LDA predicts that L12 Fe3Al (alternating spin-up and spin-down (111) planes) has a total magnetic moment per atom of 0.00 μ_B/atom. Experimentally, Fe3Al (Fm-3m) has a saturation moment per atom of 1.3 μB.
PBE+U gives TlCrS2O8 (P321) a total magnetic moment per atom of 0.00 μ_B/atom.
LDA gives Cu2MnSiTe4 (I-42m) (at 4 GPa) a total magnetic moment per atom of 0.57 μ_B/atom.
r2SCAN gives hexagonal RbK2Ni3F9 (P63/mmc, #194) a total magnetic moment per atom of 0.00 μ_B/atom.
PBE+U predicts that tetragonal K4CuFeF8 (P4/mmm, #123) has a total magnetic moment per atom of 0.36 μ_B/atom.
PBE+D3(BJ) predicts that rhombohedral NbReS4 (R3m, #160) (pressurized to 1.5 GPa) has a total magnetic moment per atom of 0.04 μ_B/atom.
r²SCAN+rVV10 predicts that orthorhombic Co2TiWO8 (Amm2, #38) (constrained to the Co2ZrWO8 lattice) has a total magnetic moment per atom of 0.67 μ_B/atom.
r2SCAN predicts that LiNiSnO4 (Imma) has a total magnetic moment per atom of 0.14 μ_B/atom.
SCAN predicts that VAlO3 (R32) (+1.5% biaxial strain in the (0001) plane) has a total magnetic moment per atom of 0.40 μ_B/atom.
WC gives hexagonal BaCoO3 a total magnetic moment per atom of 0.20 μ_B/atom.
LDA predicts that monoclinic MnFePd3Pt3 (P2/m, #10) has a total magnetic moment per atom of 1.05 μ_B/atom.
PBE gives cubic FeO (Fm-3m, #225) (+4.5% axial strain along [111] at fixed cross-section) a total magnetic moment per atom of 2.00 μ_B/atom.
r2SCAN gives Ca3VSe4 (Pm-3m) a total magnetic moment per atom of 0.00 μ_B/atom.
r2SCAN predicts that rhombohedral MgB2CrO6 (R-3, #148) has a total magnetic moment per atom of 0.20 μ_B/atom.
PBEsol gives tetragonal Ti2Ta2Ru5Ni (P4mm, #99) a total magnetic moment per atom of 0.06 μ_B/atom.
RPBE gives Ti4Ir5Ni (P4/mmm) (remark: doubtful) a total magnetic moment per atom of 0.02 μ_B/atom.
r2SCAN gives cubic Ni3Pd (Fm-3m, #225) (pressurized to 2 GPa) a total magnetic moment per atom of 0.60 μ_B/atom. In the lab, Ni0.75Pd0.25 (alloy, Fm-3m) at ambient pressure shows a saturation moment per atom of 0.59 μB.
PBE predicts that trigonal VSnSe4 (P3m1, #156) ((0001) plane strained biaxially by -3%) has a total magnetic moment per atom of 0.18 μ_B/atom.
PBE predicts that LiCo6P4 (P-6m2) has a total magnetic moment per atom of 0.00 μ_B/atom.
PBEsol predicts that OsFeNi6 (C2/m) (+3% biaxial strain in the (001) plane) has a total magnetic moment per atom of 0.59 μ_B/atom.
PBE gives rhombohedral Lu2V17C3 (R-3m, #166) a total magnetic moment per atom of 0.00 μ_B/atom.
LDA (VWN) gives tetragonal Fe6Ga2C (P4/mmm, #123) a total magnetic moment per atom of 1.10 μ_B/atom.
PBE gives monoclinic RuV2NbO8 (Cm, #8) a total magnetic moment per atom of 0.09 μ_B/atom.
PBEsol predicts that LiFePO4 (I-4) (spins alternating (101) planes) has a total magnetic moment per atom of 0.00 μ_B/atom. In the lab, LiFePO4 (orthorhombic olivine, Pnma) shows a saturation moment per atom of 0.6286 μB (single crystal, in a saturating field, 5 K, pulsed-field magnetization).
PBEsol gives orthorhombic MnCoNi2 (Pmm2, #25) ((001) plane strained biaxially by -4.5%) a total magnetic moment per atom of 0.97 μ_B/atom.
BLYP predicts that Co3Ni3Cd2N2 (P-4m2) has a total magnetic moment per atom of 0.37 μ_B/atom.
HSE06 predicts that Sr2RuSnO6 (I4/m) (at 2.5 GPa) has a total magnetic moment per atom of 0.20 μ_B/atom.
revPBE gives inverse Heusler Fe2NiSi a total magnetic moment per atom of 1.20 μ_B/atom. In experiments on it, the saturation moment per atom is 1.025 μB (inverse Heusler, Hg2CuTi type, SQUID magnetometry).
PBEsol predicts that rhombohedral TiBiAl2O6 (R32, #155) has a total magnetic moment per atom of 0.10 μ_B/atom.
PBEsol predicts that trigonal Ti3Cr3Al2C4 (P-3m1, #164) has a total magnetic moment per atom of 0.04 μ_B/atom.
PBEsol predicts that cubic FeCoPt2 (F-43m, #216) has a total magnetic moment per atom of 1.36 μ_B/atom.
PBE+U predicts that rhombohedral GdNi7Au2Ag2 (R-3m, #166) has a total magnetic moment per atom of 0.39 μ_B/atom.